Calculated properties

* tantalum niobium carbide (Ta2Nb4C3) in P-3m1: PBE lattice constant a 3.131 Å, c-axis lattice parameter 14.95 Å, ρ_calc 10.07 g/cm³, mean nearest-neighbour distance 2.196 Å, minimum first-shell distance around Ta 2.194 Å, distance from tantalum to the furthest atom in its first coordination sphere 2.194 Å
* SnSiO4 in C2: HSE06@PBE calculated energy band gap 5.05 eV
* Fe3Co2Pt intermetallic in P4/mmm, -1.5% (001) biaxial strain: PBEsol lattice constant a 3.711 Å, c-axis lattice parameter 10.20 Å, ρ_calc 11.36 g/cm³, mean nearest-neighbour distance 2.488 Å, minimum first-shell distance around Co 2.418 Å, distance from cobalt to the furthest atom in its first coordination sphere 2.625 Å
* hafnium vanadium oxide (HfV3O8) in C2/m: CHGNet 0.3.0 (machine-learned potential) incompressibility 215 GPa
* TaInS2 in P-6m2, +1.5% uniaxial strain along [1-100]: PBEsol cell volume per atom 20.4 A^3/atom
* vanadium silicide (VSi) in Cmmm: r2SCAN ρ_calc 5.155 g/cm³, mean nearest-neighbour distance 2.471 Å, lattice constant a 3.267 Å, length of lattice vector b 4.203 Å, c-axis lattice parameter 3.709 Å, average nearest-neighbor distance at the 4-coordinate V site 2.471 Å
* beryllium mercury zinc sulfide (BeHgZn2S4) in P3m1: MACE-MPA-0 (machine-learned potential) cell volume per atom 20.2 A^3/atom
* erbium hafnium carbide (ErHfC4) in Pmmm, +1% (010) biaxial strain: PBEsol magnetization M 0.40 μB per atom
* niobium vanadium nitride (NbVN2) in P3m1, -0.5% (0001) biaxial strain: PBE lattice constant a 2.850 Å, c-axis lattice parameter 11.11 Å, ρ_calc 7.304 g/cm³, mean nearest-neighbour distance 2.132 Å, minimum first-shell distance around Nb 2.187 Å, distance from niobium to the furthest atom in its first coordination sphere 2.238 Å
* RhCuAl3 intermetallic in P-3m1: revPBE (remark: doubtful: it includes the strain energy of another functional's geometry) ΔH_f -0.56 eV per atom
* barium strontium titanium oxide (BaSrTi2O6) in Cm: MACE-MPA-0 (machine-learned potential) cell volume per atom 12.9 A^3/atom
* hafnium ruthenium nickel silicide (Hf2RuNiSi2) in R-3m: r2SCAN (remark: doubtful: it includes the strain energy of another functional's geometry) ΔH_f -0.37 eV per atom
* Ruddlesden-Popper Ba3Zr2S7 in I4/mmm: SevenNet-0 (machine-learned potential) cell volume per atom 27.4 A^3/atom [observed: volume = 26.55 Å³/atom (295 K, diffraction)]
* GeSiO4 in Cmmm, at the lattice parameters of SnSiO4: GW (G₀W₀@PBE) calculated energy band gap 2.42 eV
* magnesium tin oxide (MgSn2O5) in Cmcm: r2SCAN (remark: doubtful) directional harmonic mean hole mass ⟨1/m_h*⟩⁻¹ 1.461 m0
* L12 MnNi3 in Pm-3m, -2.25% biaxial strain in the (001) plane: PBE ρ_calc 8.644 g/cm³, mean nearest-neighbour distance 2.465 Å, minimum first-shell distance around Ni 2.465 Å, distance from nickel to the furthest atom in its first coordination sphere 2.524 Å, ε_zz (z normal to the (001) plane) 2.421 %
* yttrium scandium indium nitride (Y3Sc2InN6) in Cm, +2% (001) biaxial strain: SevenNet-l3i5 (machine-learned potential) cell volume per atom 13.9 A^3/atom
* Sn4S5Se3 in Cm, Cm order with 54% unlike pairs: r²SCAN+D3(BJ) (remark: doubtful: it includes the strain energy of another functional's geometry) energy measured from that of the Cm ordering with an unlike-pair fraction of 33% -3.840 meV/atom
* tin germanide (SnGe4) in I-4m2, +2.25% shear deformation between [100] and [001]: SCAN electronic density of states near the Fermi level (within about 0.2 eV) 0.053 states/eV per atom
* titanium tin sulfide (TiSnS4) in Cmmm: PBEsol electronic density of states near the Fermi level (within about 0.2 eV) 0.142 states/eV per atom
* Mg2GeSiN4 in I-4, at 10 GPa: PBEsol cell volume per atom 10.6 A^3/atom
* CuSe2 in Pnnm, +1.6% biaxial strain in the (001) plane, other dimensions held: PET-MAD-S 1.6 (machine-learned potential) strain energy E_s 5.175 meV/atom, mean biaxial stress (tension positive) 2.519 GPa
* FeB in Pnma, +2.4% uniaxial strain along [010]: WC calculated energy band gap 0.00 eV [observed: unstrained FeB (Pnma): band gap = 0 eV (a metal, no gap)]
* PbHgSSe in R3m, 3 GPa: rev-vdW-DF2 lattice constant a 4.153 Å, c-axis lattice parameter 24.06 Å, ρ_calc 7.191 g/cm³, mean nearest-neighbour distance 2.646 Å, minimum first-shell distance around Hg 2.511 Å, distance from mercury to the furthest atom in its first coordination sphere 2.723 Å
* potassium magnesium arsenide (KMgAs) in P4/nmm: r2SCAN lowest optical phonon frequency at Γ (imaginary shown as negative) 102.5 cm^-1
* MgZn4O5 in R3m, at 5 GPa: PBEsol directional harmonic mean hole mass ⟨1/m_h*⟩⁻¹ 0.565 m0
* TaNbC in P3m1: PET-OMAD-S (machine-learned potential) (remark: without LO-TO splitting) ω_max(Γ) 652 cm^-1
* Ti6MgAlC2 in P4/mmm: MACE-MPA-0 (machine-learned potential) ΔH_f -0.48 eV per atom
* indium scandium nitride (InScN2) in R3m: PBEsol (remark: without LO-TO splitting) ω_max(Γ) 587 cm^-1
* potassium vanadium oxide (KV2O5) in Pmmn: PBE (remark: doubtful) directional harmonic mean hole mass ⟨1/m_h*⟩⁻¹ 4.272 m0
* HfTiSe2Te2, free-standing 2D crystal: HSEsol (remark: doubtful: this k-mesh is coarse for a metal) E_vac − E_F 4.89 eV
* ZrSSe in P3m1: r²SCAN+rVV10 calculated minimum direct band gap 1.024 eV